Formula & Symmetry & System & Theory & Remark & Result & observed \\
\hline
As2Te2O9 & No. 9 & - & r2SCAN meta-GGA & - & stiffness matrix element C46 6.1 GPa & - \\
CrGeS3 & No. 11 & - & r2SCAN+rVV10 & - & Cr-projected mean phonon frequency 235 cm⁻¹; Ge-projected mean phonon frequency 153 cm⁻¹; S-projected mean phonon frequency 252 cm⁻¹ & - \\
Zr2RuPdSb2 & I-42d & - & r2SCAN meta-GGA & - & longitudinal piezoelectric e constant maximised over direction 0.45 C/m²; maximum d33 over all directions 3.4 pC/N; highest shear-mode piezoelectric charge coefficient 7.3 pC/N; hydrostatic d coefficient magnitude 0.0 pC/N; largest longitudinal open-circuit electric field per unit uniaxial stress 15.7 mV m/N; largest electromechanical coupling k_t² 0.4 % & - \\
barium silver thorium selenide (Ba2Ag2ThSe5) & No. 12 & - & r2SCAN+rVV10 & without LO-TO splitting & highest-frequency Γ mode without LO–TO splitting 202 cm⁻¹ & - \\
cryolite-type Na3NiF6 & - & - & r2SCAN+U & - & Na-projected mean phonon frequency 193 cm⁻¹; Ni-projected mean phonon frequency 294 cm⁻¹; F-projected mean phonon frequency 277 cm⁻¹ & - \\
gallium phosphide (GaP) & No. 136 & 300 K & r2SCAN meta-GGA & - & κL,a 47 W/m·K; b-axis lattice thermal conductivity 47 W/m·K; c-axis lattice thermal conductivity 67 W/m·K & GaP (F-43m): thermal conductivity = 77 W/(m K) (300 K, handbook value), thermal conductivity = 110 W/(m K) (300 K) \\
NdHO & No. 129 & 600 K & r2SCAN meta-GGA & - & lattice thermal conductivity (kL) 6.1 W/m·K; lattice thermal conductivity κl in the absence of isotopic disorder 6.2 W/m·K; lattice thermal conductivity κL for 100 nm grains 4.0 W/m·K; lattice thermal diffusivity αL 2.5 mm²/s; constant-volume heat capacity 2.48 MJ/(m³ K); heat-capacity-weighted mean anharmonic linewidth relative to frequency (%) 4.7 & - \\
layered LiRhO2 & No. 166 & - & r2SCAN + SOC & - & undoped conductivity σ along lattice vector a divided by scattering time τ at 900 K 0.00045 ×10¹⁸ per Ω m s; relaxation-time-normalized electrical conductivity of the undoped crystal parallel to the c axis at 900 K 0.00031 ×10¹⁸ per Ω m s & - \\
cobalt gallium aluminum oxide (CoGaAlO4) & No. 91 & - & r2SCAN+U & - & phonon free energy Fph(50 K) 76 meV atom⁻¹; phonon free energy Fph(100 K) 76 meV atom⁻¹; phonon free energy Fph(200 K) 70 meV atom⁻¹; phonon free energy Fph(298 K) 58 meV atom⁻¹; phonon free energy Fph(600 K) -14 meV atom⁻¹; phonon free energy Fph(1000 K) -162 meV atom⁻¹ & - \\
α-BaZn2As2 & - & - & r2SCAN meta-GGA & - & phonon free energy Fph(50 K) 24 meV atom⁻¹; phonon free energy Fph(100 K) 18 meV atom⁻¹; phonon free energy Fph(200 K) -6 meV atom⁻¹; phonon free energy Fph(298 K) -41 meV atom⁻¹; phonon free energy Fph(600 K) -193 meV atom⁻¹; phonon free energy Fph(1000 K) -454 meV atom⁻¹ & - \\
Ag2GeTeO6 & No. 146 & valence-band holes & HSE06 + SOC & - & thermoelectric power at 900 K and a carrier density of 1e+18 cm⁻³ 832 μV K⁻¹; thermoelectric power at 900 K and a carrier density of 1e+19 cm⁻³ 634 μV K⁻¹; thermoelectric power at 900 K and a carrier density of 1e+20 cm⁻³ 435 μV K⁻¹; thermoelectric power at 900 K and a carrier density of 1e+21 cm⁻³ 237 μV K⁻¹ & - \\
ZnIr2S4 & Fd-3m & - & r2SCAN meta-GGA & - & Zn-projected mean phonon frequency 140 cm⁻¹; Ir-projected mean phonon frequency 159 cm⁻¹; S-projected mean phonon frequency 326 cm⁻¹ & - \\